Calculated properties

Task: estimate the r²SCAN result for K$_2$Zn$_3$Sn$_2$Sb$_6$ (I$\bar{4}$3m) (temperature: 300).
Answer: LTC in the direction of easiest heat flow at 300 K from the phonon Boltzmann equation at the r2SCAN level 0.87 W m⁻¹ K⁻¹, r2SCAN BTE 4ph share of heat-carrying phonon scattering at T = 300 K 13.2 %, phonon mean-free-path at a normalised accumulated thermal conductivity of 0.5 at 300 K (Peierls–Boltzmann equation, r²SCAN) 34.4 nm, κ$_{lat}$ along the a axis at 300 K from the phonon Boltzmann equation in r2SCAN 0.87 W m⁻¹ K⁻¹, lattice thermal cond. κ$_{latt}$ ∥ b (T = 300 K, r2SCAN, Boltzmann eq.) 0.87 W m⁻¹ K⁻¹ and c-axis phonon thermal conductivity κ$_{ph}$ at T = 300 K (Boltzmann transport equation, r²SCAN meta-GGA) 0.87 W m⁻¹ K⁻¹

Q: What does r²SCAN give for Ba$_4$HfAs$_4$ (P$\bar{4}$3n)?
A: The mean atomic volume is 36 Å³/atom.

Task: estimate the r2SCANh result for rhombohedral BiAlO3 (R3c).
Answer: mean atomic volume 11 Å³/atom

Experiment gives NbN (phase not stated) a work function of 3.92 eV.
Task: estimate the GGA-PBEsol result for the (01-15) surface of NbN (R-3m).
Answer: workfunction 3.6 eV

Q: What does HSE give for Pr$_3$Yb$_3$(BO$_3$)$_5$ (P6$_3$mc)?
A: The mean atomic volume is 12 Å³/atom.

Task: estimate the r2SCAN+rVV10 result for LuBiB$_{15}$C$_{11}$N$_{15}$H$_{26}$Te$_3$ (P1).
Answer: enthalpy of formation -0.7 eV per atom

Q: What does r²SCAN give for a (111) slab of CoNiB (Fmmm)?
A: The workfunction is 4.7 eV.

Task: estimate the HSEsol result for Sr$_3$Ca$_2$YAlSn$_5$O$_{18}$ (P2$_1$/m).
Answer: magnetic moment per atom 0.0 Bohr magnetons per atom

Experimentally, GeSe (gamma, hexagonal layered, P63mc) has a highest zone-centre phonon of 269 cm⁻¹ (Raman spectroscopy).
Q: What does r2SCAN+rVV10, harmonic give for orthorhombic germanium(II) selenide?
A: The minimum optical phonon frequency at q = 0 (r2SCAN, imaginary given as negative) is 35 cm-1, the highest q = 0 phonon frequency from the analytic part of the r2SCAN dynamical matrix is 235 cm-1, the lowest phonon frequency at cell-doubling wave vectors from r2SCAN (negative values denote imaginary modes) is 24 cm-1, the wavenumber of the largest imaginary mode at the r²SCAN level (written as negative, 0 if absent) is 0 cm-1, the highest lattice vibrational frequency from the r2SCAN meta-GGA is 237 cm-1 and the first moment of the normalized r2SCAN phonon density of states is 134 cm-1.

Task: estimate the r2SCAN+U result for a (010) slab of olivine lithium nickel phosphate (same facet, different termination) (remark: may be polar).
Answer: surface energy 1.3 J/m²

Task: estimate the r²SCAN result for Sc8O7 (P4332).
Answer: mean atomic volume 12 Å³/atom

Task: estimate the r²SCAN result for a (13$\bar{1}$) slab of Mn$_2$Al$_3$Ge (C2).
Answer: surface energy 1.3 J/m²

Task: estimate the HSE result for La$_6$RhO$_{12}$ (R$\bar{3}$).
Answer: calculated minimum direct energy gap 1.48 eV and calculated E$_g$ (with SOC) 1.47 eV

Task: estimate the r2SCAN+U result for Ni$_5$O$_8$ (Imm2).
Answer: mean free path at which the normalized cumulative κ$_{ph}$ reaches 0.5 at 300 K in r²SCAN+U BTE calculations 45.9 nm and Γ$_{4ph}$/Γ$_{total}$ of heat-carrying phonons at 300 K (r2SCAN+U, BTE) 3.0 %

Task: estimate the r²SCAN result for the (0001) surface of InAlTe2 (R3m).
Answer: surface energy 0.0 J/m²

Task: estimate the r²SCAN result for a (111) slab of La$_3$Ti$_2$Ge$_4$N$_{11}$ (P4$_2$bc) (remark: may be polar).
Answer: surface energy 1.6 J/m²